Simulation summary

Formula	Space group	Case	Theory	Remark	Result	experimental value
AuInSeTe	P3m1, trigonal	at 6 GPa	SevenNet-l3i5 (machine-learned potential)	-	volume per atom 28.5 A^3/atom	-
cubic perovskite LaFeO3	-	at 2 GPa	DFT-PBE	-	volume per atom 11.4 A^3/atom	LaFeO3 (Pnma) at ambient pressure: volume 12.14 Å³/atom (275 K, diffraction)
InNiSb2	P-4m2, tetragonal	-	DFT-PBEsol	-	incompressibility 54 GPa	-
antifluorite Mg2Ge	Fm-3m	-	PET-OMAD-S (machine-learned potential)	-	minimum optical phonon frequency ω_min at the Γ point (imaginary modes negative) 209.8 cm⁻¹	-
Au2CuSn3	C2/m	-1.2% biaxial strain in the (100) plane	BLYP	-	mean density of states in a window of roughly ±0.4 eV centred on E_F 0.410 states/eV per atom; energy relative to the unstrained structure 1.371 meV/atom; mean in-plane stress (negative in compression) -0.866 GPa	-
AlSb	Cmcm	-	PET-OMat-S (machine-learned potential)	without LO-TO splitting	ω_max(Γ) 236 cm⁻¹	AlSb (F-43m): highest zone-centre phonon 319 cm⁻¹ (infrared reststrahlen reflectivity)
Cu	-	-	DFT (LDA)	-	volume per atom 10.9 A^3/atom	volume 11.83 Å³/atom (diffraction)
PtNi3	Pmmm, orthorhombic	+0.8% uniaxial strain along [010]	WC	-	magnetic moment per atom 0.58 μB per atom	unstrained Ni0.75Pt0.25 (alloy): saturation moment per atom 0.44 μB
GaSb	-	+1.6% uniaxial strain along [001]	DFT-PBEsol	-	energy relative to the unstrained structure 1.192 meV/atom; uniaxial stress σ (positive in tension) 0.904 GPa	-
NaLiFe2P2	P4mm, tetragonal	+1% biaxial strain in the (001) plane	SCAN	-	mean density of states in a window of roughly ±0.2 eV centred on E_F 0.395 states/eV per atom	-
Sc3PbC	Pm-3m, cubic	-	RPBE	-	volume per atom 19.6 A^3/atom	-
Li2IrS3	C2/m, monoclinic	-	DFT-PBEsol	-	volume per atom 20.8 A^3/atom	-
NbCoAl2	P4/mmm	-	DFT-PBEsol	-	mean density of states in a window of roughly ±0.2 eV centred on E_F 0.779 states/eV per atom; average electron speed at the Fermi level 3.465 10⁵ m/s; spin polarization ratio near the Fermi energy -18.59 %; largest on-site spin moment 0.417 μ_B	-
PbBi5	P-62m, hexagonal	-	PBE+D3	-	volume per atom 31.4 A^3/atom	-
InGa2Al3N6	Pm, monoclinic	-	DFT-r2SCAN	-	minimum optical phonon frequency ω_min at the Γ point (imaginary modes negative) 104.9 cm⁻¹	-
anatase-type SnO2	I41/amd	-	DFT-PBEsol	-	minimum optical phonon frequency ω_min at the Γ point (imaginary modes negative) 144.3 cm⁻¹; average electronic part of the relative permittivity 4.183	SnO2 (rutile, P42/mnm): electronic permittivity 4 (directional average)